| formula | symmetry | system | theory | remark | result | lab value |
|---|---|---|---|---|---|---|
| hexagonal-diamond Ge | - | biaxially strained by -1.2% in the (0001) plane | Tersoff (force field) | - | strain energy Es 3.826 meV/atom; average in-plane stress (σxx + σyy)/2 (tensile > 0) -2.304 GPa | - |
| MgSn5O6 | Pm | - | GW (G0W0@PBE) | - | calculated Eg (direct) 1.957 eV | - |
| rhombohedral GeSe | R3m | +2% biaxial strain in the (0001) plane | PBE | - | calculated band gap 0.52 eV | unstrained GeSe (Pnma): band gap 1.08 eV (indirect) |
| Ag₅FCl₄ | I4/mmm | - | PET-MAD-S 1.6 (machine-learned potential) | without LO-TO splitting | highest optical phonon frequency at Γ 221 cm⁻¹ | - |
| NbO₂ | C2/m | uniaxial strain ∥ [001]: -4.5%, transverse dimensions constant | PBE | - | strain energy Es 22.02 meV/atom; uniaxial tensile stress (negative in compression) -11.79 GPa | - |
| Li5Cl4Br | Immm | - | vdW-DF-cx | - | calculated Eg (direct) 5.705 eV | - |
| VHfTaSe₆ | P3m1 | biaxially strained by +1.5% in the (0001) plane | PBE+D3(BJ) | - | out-of-plane strain ε⊥ for the (0001) orientation -0.911 % | - |
| InAlSb₂ | P-4m2 | - | PBE | - | unit cell dimension a 4.541 Å; c lattice constant 6.419 Å; volumetric mass density 4.833 g/cm3; mean nearest-neighbour distance 2.749 Å; minimum first-shell distance around Al 2.717 Å; longest Al bond length in the first coordination shell 2.717 Å | - |
| ScZr₂V | Pmm2 | - | PBEsol | doubtful: it includes the strain energy of another functional's geometry | formation energy per atom 0.23 eV per atom | - |
| BaSi6N8 | Imm2 | +1% biaxial strain in the (100) plane | r²SCAN | - | unit cell dimension a 7.887 Å; unit-cell parameter b 9.447 Å; c lattice constant 4.888 Å; volumetric mass density 3.811 g/cm3; mean nearest-neighbour distance 1.790 Å; minimum first-shell distance around Si 1.672 Å | BaSi6N8 (Imm2): a = 7.932, b = 9.344, c = 4.836 Å (powder X-ray diffraction, on the paper's own axes) |
| Li₅MoNAs₂ | P4/mmm | - | TPSS | - | cell volume per atom 13.7 Å^3/atom | - |
| lithium formate monohydrate (LiCH₃O₃) | - | P = 2 GPa | r2SCAN+D3(BJ) | - | c lattice constant 4.719 Å; volumetric mass density 1.705 g/cm3; mean nearest-neighbour distance 1.193 Å; minimum first-shell distance around O 0.983 Å; longest O bond length in the first coordination shell 1.258 Å; change in cell volume -7.541 % | LiCH3O3 (Pna21): a = 9.974, b = 6.41, c = 4.833 Å (single crystal, 110 K, high-resolution single-crystal X-ray diffraction, on the paper's own axes) |
| NdOBr | Cmme | uniaxial [100] strain of +1.5% | MACE-MPA-0 (machine-learned potential) | - | strain energy Es 1.500 meV/atom; uniaxial tensile stress (negative in compression) 1.547 GPa | - |
| CuIn | P-3m1 | with the lattice vectors of AuIn | TPSS | - | DOS within ~0.2 eV of EF 0.413 states/eV per atom | - |
| WMo3S6Te2 | Imm2 | - | rev-vdW-DF2 | doubtful: the gap is so narrow that the bands may be inverted | CBM effective mass 0.55 m₀ | - |
| Ti₃CN₂ | Immm | biaxially strained by +2.4% in the (010) plane | WC | - | DOS within ~0.2 eV of EF 0.374 states/eV per atom | - |